Q: What does DFT-HSE06 give for orthorhombic vanadium oxide (V₂O₅) (space group Cmm2)?
A: The calculated bandgap is 3.1 eV.
In experiments on V2O5 (orthorhombic, Pmmn), the band gap is 2.24 eV (semiconducting state, below transition temperature).

Task: estimate the r²SCAN+rVV10 result for tetragonal barium scandium indium telluride (BaScInTe₄) (space group I4̄).
Answer: volume per atom 38 Å³/atom

Task: estimate the DFT-HSE06 result for Zr2(BO4)(PO4) (space group I-4).
Answer: calculated bandgap 4.8 eV

Task: estimate the DFT-HSE06 result for rhombohedral magnesium bismuth arsenide (Mg₆Bi₃As) (space group R3̄).
Answer: calculated smallest direct gap 0.75 eV

Task: estimate the DFT-r2SCAN result for Ga4Si (space group P2/c).
Answer: magnetization M 0.0 μB per atom

Q: What does DFT-r2SCAN give for orthorhombic manganese technetium oxide (MnTcO₃) (space group Pnma)?
A: The energy gain ΔE of the spin-spiral (SS) state vs. the lowest collinear state is 0.0 meV per magnetic atom, the spin-spiral rotation angle per unit length is 0 ° per nm, the deviation from collinearity of the nearest mutually rotated spins in the spin spiral is 0.00 degrees and the proportion of the spin-twist energy penalty cancelled by competing interactions is 40 %.

Q: What does r²SCAN+rVV10 give for HfInBiSe (space group P1)?
A: The volume per atom is 25 Å³/atom.

Q: What does DFT-HSE06 give for rhombohedral Ca₂Mg₃CdNiS₇ (space group R3m) (remark: the magnetic order is undecided)?
A: The maximum local magnetic moment is 1.61 μB, the magnetization is 0.09 T and the energetic preference for ferromagnetism over the lowest-lying alternative ordering is 0.0 meV per magnetic atom.

Q: What does DFT-r2SCAN give for rhombohedral aluminum tantalum oxide (Al₂TaO₅) (space group R3̄m) (remark: the magnetic order is undecided)?
A: The magnetization M is 0.0 μB per atom.

Q: What does r²SCAN+DMFT at 600 K with a fixed double counting give for trigonal zirconium titanium carbide (ZrTi₃C₂) (space group P3̄m1)?
A: The spectral weight on magnetic ions normalised to the total at the poorer edge of the DMFT energy gap, assigned 0 if there is no gap or a broad band sets it is 0.00 %.

Q: What does DFT-HSE06 give for CaAgF4 (space group I4/mcm)?
A: The ΔEf is -2.6 eV per atom.

Q: What does r²SCAN+rVV10 give for RhZn3As3 (space group P21/m) (remark: the magnetic order is undecided)?
A: The magnetization M is 0.0 μB per atom.

Task: estimate the DFT-r2SCAN result for orthorhombic yttrium platinum germanide (YPtGe) (space group Pnma).
Answer: ρ 10.19 g/cm3, decomposition energy (negative if stable) -82 meV/atom, cohesive energy (E_coh) 5.79 eV per atom and total DOS at the Fermi energy 0.39 per eV per atom

Q: What does DFT-PBEsol give for tetragonal intermetallic Ti₂MnCuAl₄ (space group P4/mmm)?
A: The magnetization M is 0.0 μB per atom.

Q: What does DFT-r2SCAN give for rhombohedral hafnium tantalum nitride (HfTaN₃) (space group R3c)?
A: The ΔEf is -1.5 eV per atom.

Q: What does r²SCAN+rVV10 give for monoclinic titanium manganese ruthenium phosphide (TiMn₃RuP₄) (space group P2₁/m)?
A: The ρ is 5.56 g/cm3, the cohesive energy (E_coh) is 4.72 eV per atom and the total DOS at the Fermi energy is 0.423 per eV per atom.

Q: What does DFT-r2SCAN give for hexagonal nickel niobium nitride (NiNb₂N₃) (space group P6̄2m)?
A: The ρ is 7.35 g/cm3, the cohesive energy (E_coh) is 6.19 eV per atom and the total DOS at the Fermi energy is 0.345 per eV per atom.

Task: estimate the DFT-r2SCAN result for orthorhombic aluminum germanide (AlGe) (space group Pbca).
Answer: ΔEf 0.1 eV per atom

Q: What does r²SCAN+rVV10 give for pilsenite (Bi4Te3) (space group R-3m)?
A: The volume per atom is 35 Å³/atom.
When it is measured, the volume is 34.22 Å³/atom (diffraction).

Q: What does DFT-HSE06 give for VSI (space group P21/m)?
A: The calculated bandgap is 1.0 eV.

Task: estimate the r²SCAN+U result for triclinic zirconium vanadium oxide (Zr₁₁VO₂₄) (space group P1).
Answer: volume per atom 12 Å³/atom

Task: estimate the r²SCAN+U result for triclinic copper iron rhodium oxide (Cu₂FeRh₃O₇) (space group P1̄).
Answer: calculated smallest direct gap 1.21 eV

Task: estimate the r²SCAN+rVV10 result for orthorhombic Ge₂SiS₆ (space group Ccce).
Answer: ρ 3.10 g/cm3, decomposition energy (negative if stable) 33 meV/atom and cohesive energy (E_coh) 3.97 eV per atom

Task: estimate the r²SCAN+U+rVV10 result for monoclinic Fe(OH)Br (space group C2/m).
Answer: maximum local magnetic moment 3.43 μB, magnetization 0.00 T and energetic preference for ferromagnetism over the lowest-lying alternative ordering -4 meV per magnetic atom